Computed values

formula	symmetry	case	experiment	method	remark	result
cubic diniobium carbide	Fd-3m, #227	-	-	PBEsol	-	atomic volume 13.8 Å^3/atom
hexagonal zirconium nitride	P-6m2, #187	-	ZrN (cubic rocksalt, Fm-3m): shear modulus 157 GPa; ZrN (fcc, Fm-3m): Young's modulus 510 GPa	WC	-	density of electronic states g(E) within roughly 0.2 eV on either side of the Fermi level 0.749 states/eV per atom; Fermi-surface average of v_F 3.196 10⁵ m/s; Voigt–Reuss–Hill shear modulus 127.1 GPa; Hill Young's modulus E_H 324.5 GPa; c11 435.6 GPa; c12 157.0 GPa
MoSTe	-	sheet, +2% uniaxial strain along a shortest lattice vector	-	r2SCAN	-	electron effective mass m* 0.58 m0
cubic cesium	Im-3m, #229	-	volume 110.45 Å³/atom (5 K, diffraction)	PBEsol	-	atomic volume 108.4 Å^3/atom
tetragonal Al4CuRu	I422, #97	[110] axis strained uniaxially by -0.5%	-	optB88-vdW	-	calculated E_gap 0.00 eV
antiperovskite Ca3PbO	Pm-3m	-	-	HSEsol	-	calculated lowest direct band-gap energy E_dir 0.320 eV
L11 PtCu	R-3m	-	-	LAK	-	density of electronic states g(E) within roughly 0.2 eV on either side of the Fermi level 0.358 states/eV per atom; Fermi-surface average of v_F 8.543 10⁵ m/s
monoclinic Sn3HfS3Se5	Pm, #6	-	-	PBE+D3(BJ)	-	average nearest-neighbor distance at the 6-coordinate Hf site 2.628 Å
hexagonal AlGaSc2O6	P-6m2, #187	biaxially strained by -3% in the (0001) plane, cell otherwise fixed	-	HSE06	-	calculated lowest direct band-gap energy E_dir 5.801 eV
hexagonal Pd2Ge	P-62m, #189	-	-	PBEsol	-	atomic volume 14.7 Å^3/atom
hexagonal ReWS2Te2	P-6m2, #187	-	-	PBE+D3(BJ)	-	density of electronic states g(E) within roughly 0.2 eV on either side of the Fermi level 0.337 states/eV per atom
willemite-II silicon nitride	I-43d, #220	(001) in-plane biaxial strain of +2%	-	GFN1-xTB (tight binding)	-	strain energy per atom 7.738 meV/atom; average of the two in-plane principal stresses (tension taken as positive) 5.923 GPa
monoclinic Sn3GeO8	C2/m, #12	(001) in-plane biaxial strain of +3%	-	PBE	-	electron effective mass m* 0.16 m0
orthorhombic GaB3N3As	Pmm2, #25	-	-	MS2	doubtful	electron effective mass m* 0.65 m0
rhombohedral InAl2GaO6	R3, #146	sheared by +0.75% between the [1-100] and [0001] axes	-	GLLB-SC	doubtful: the differences between the cells may be largely numerical noise or rounding	electron effective mass m* 0.35 m0
trigonal PbGeCTe	P3m1, #156	-	-	rev-vdW-DF2	-	density 8.026 g/cm^3; average nearest-neighbor distance 2.300 Å; unit-cell edge length a 3.307 Å; cell parameter along the c axis 9.160 Å; mean distance between the Te site and its first-shell neighbors 2.766 Å
monoclinic Nb2W2Se7Te	Pm, #6	(001) in-plane biaxial strain of -3%	-	r2SCAN+D3(BJ)	-	unit-cell edge length a 5.727 Å; cell parameter along the b axis 3.306 Å; cell parameter along the c axis 13.21 Å; density 8.191 g/cm^3; average nearest-neighbor distance 2.548 Å; out-of-plane strain ε_⊥ for the (001) orientation 1.298 %
rhombohedral ZnCd3S3Se	R3m, #160	-	-	PBEsol+U	doubtful	average electronic part of the relative permittivity 6.593; long-wavelength index of refraction (isotropic average) 2.568
monoclinic TiZrHf2N4	P2/m, #10	-	-	PBEsol	-	formation energy per atom -1.93 eV atom⁻¹
rhombohedral dibarium nitride	R-3m, #166	at a pressure of 2 GPa	Ba2N (R-3m) at ambient pressure: a = 4.029, c = 22.425 Å (293 K)	PBE	-	unit-cell edge length a 3.928 Å; cell parameter along the c axis 21.78 Å; density 4.940 g/cm^3; average nearest-neighbor distance 2.714 Å; shortest Ba–X distance (X in the first shell) 2.714 Å; d_max from Ba to its first coordination shell 2.714 Å
rhombohedral HfTi3CP3	R3m, #160	[0001] axis strained uniaxially by -4.5%	-	PBEsol+SOC	-	density of electronic states g(E) within roughly 0.2 eV on either side of the Fermi level 0.517 states/eV per atom
Sc3InN4	Pm-3m	-0.8% biaxial strain in the (001) plane	-	PBE	-	calculated lowest direct band-gap energy E_dir 0.702 eV
monoclinic silver orthovanadate	-	(001) in-plane biaxial strain of -1.5%	-	HSE06	-	calculated E_gap 2.05 eV
Sc2HfO5	Cmc21	-2.4% uniaxial strain along [100]	-	PBEsol	doubtful	hole effective mass m_h* harmonically averaged over directions 1.186 m0